With PBE, we obtain for the (001) surface of Fe4B3 [C2/c] (11.2 Å film) a computed band gap of 0.00 eV.

With rev-vdW-DF2, we obtain for BiSbSeTe₂ [P2/m, monoclinic] (remark: doubtful: the gap is so narrow that the bands may be crossed or inverted) a computed band gap of 0.03 eV.

With WC, we obtain for CdCrSe₂ (cadmium chromium selenide) [R3m, rhombohedral] a computed band gap of 0.00 eV.

With PBE, we obtain for the (11-20) surface of NaLaOSe [R3m] (8.0 Å film) a computed band gap of 2.35 eV.

Calculations on the (0001) surface of alpha-quartz SiO2 [P3121] (7.3 Å film) with PBE yield a computed band gap of 3.69 eV. Measurements on bulk SiO2 (quartz, P3121) find a band gap of 9.0 eV (approximate).

With PBE0@PBE, we obtain for a sheet of CaH2O2 [P-3m1] (3 layers) a computed band gap of 6.07 eV.

With PBE, we obtain for a (0 1 0) slab of HZO [P2₁/m, monoclinic] (3.6 Å thick layer) a computed band gap of 3.71 eV.

Calculations on GaAl₂P₂As [Imm2, orthorhombic] with r2SCAN yield a computed band gap of 1.75 eV.

With HSEsol, we obtain for the (100) surface of rutile SnO2 [P42/mnm] (11.9 Å film) a computed band gap of 2.89 eV. As measured, bulk SnO2 (rutile, P42/mnm) has a band gap of 3.7 eV (0 K).

With HSE06@PBE, we obtain for the (100) surface of NaLaCd4P4 [P2/m] (14.0 Å film) a computed band gap of 1.63 eV.

Calculations on a (0 0 1) slab of silicon (5.4-Å-thick slab passivated with hydrogen) with HSE06@PBE yield a computed band gap of 2.72 eV. As measured, bulk Si (cubic, Fd-3m) has a band gap of 1.11 eV.

With HSE06@PBE, we obtain for a two-dimensional (2D) nanosheet of germanium disulfide [P4₂/nmc, tetragonal] (2-layer-thick film) a computed band gap of 2.37 eV. Experiment gives bulk GeS2 (amorphous, glass) an optical gap of 3.2 eV (approximate).

Calculations on B3 magnesium selenide with HSE06@PBE yield a computed band gap of 3.44 eV. Experiment gives it a band gap of 4.05 eV (zinc blende, 300 K).

With PBE0@PBE, we obtain for a two-dimensional (2D) nanosheet of LiSbO₂ [P4mm, tetragonal] (2-layer-thick film) a computed band gap of 3.37 eV.

With PBE+D3, we obtain for a two-dimensional (2D) nanosheet of Sn₂S₃Se [Pm, monoclinic] (2-layer-thick film) a computed band gap of 0.97 eV.

Calculations on AlGa2N3 [Cmc21] with r2SCAN+D3(BJ) yield a computed band gap of 3.26 eV. Measurements on AlGa2N3 (alloy, P63mc) find a band gap of 4.09 eV (film, photoluminescence peak).

Calculations on a (112̄0) slab of wurtzite boron phosphide (14.4 Å thick layer) with PBE+D4 yield a computed band gap of 0.84 eV. As measured, bulk BP (zinc blende, F-43m) has a band gap of 2.0 eV.

With HSE06, we obtain for Pb3S2Se [P-3m1] a computed band gap of 0.71 eV.

With AM05, we obtain for BaAgCuO₂ (barium silver copper oxide) [C2/c, monoclinic] a computed band gap of 1.68 eV.

With PBE, we obtain for HfGeO4 [Cmmm] a computed band gap of 1.75 eV.

Calculations on BaCaHfTiO₆ [I4̄, tetragonal] with LDA yield a computed band gap of 2.75 eV.

With PBE0@PBE, we obtain for SiGe₂N₄ [P2₁/m, monoclinic] a computed band gap of 4.98 eV.

Calculations on Sc₄O₃S₃ [R32, rhombohedral] with HSE06 yield a computed band gap of 2.48 eV.

With HSE06@PBE, we obtain for the (100) surface of Li2CaGeO4 [I-42m] (12.8 Å film) a computed band gap of 5.34 eV.

With PBE0@PBE, we obtain for a sheet of Li3AuH4O4 [Cm] (2 layers) a computed band gap of 1.87 eV.

With LDA, we obtain for a two-dimensional (2D) nanosheet of WSSe [Cm, monoclinic] (3-layer-thick film) a computed band gap of 1.02 eV. In experiments on WSSe (P3m1), the optical gap is 1.84 eV (film, 1 layer, photoluminescence band centre).

With r2SCAN, we obtain for a (1 0 0) slab of Co₂GeSi [P2₁, monoclinic] (9.1 Å thick layer) a computed band gap of 0.00 eV.

With HSE06@PBE, we obtain for a (112̄0) slab of wurtzite indium phosphide [P6₃mc, hexagonal] (6.3 Å thick layer) a computed band gap of 1.89 eV. When InP (P63mc) is measured, the band gap is 1.42 eV (nanostructure, 300 K, photoluminescence).

With PBE0@PBE, we obtain for a (1 1 0) slab of chalcopyrite AGSe (4.2 Å thick layer) a computed band gap of 3.92 eV. When bulk AgGaSe2 (chalcopyrite, I-42d) is measured, the band gap is 1.83 eV (300 K).

With PBEsol, we obtain for cesium germanium trichloride [P2₁/m, monoclinic] a computed band gap of 3.65 eV.

With HSE06@PBE, we obtain for a (0 1 0) slab of alpha-HGaO₂ (7.4 Å thick layer) a computed band gap of 4.30 eV. Measurements on HGaO2 (Pnma) find a band gap of 4.9 eV (nanostructure, UV-vis absorption).

Calculations on a (1 0 0) slab of In₅P₃Sb₂ [I4̄m2, tetragonal] (8.7 Å thick layer) with PBEsol yield a computed band gap of 0.61 eV.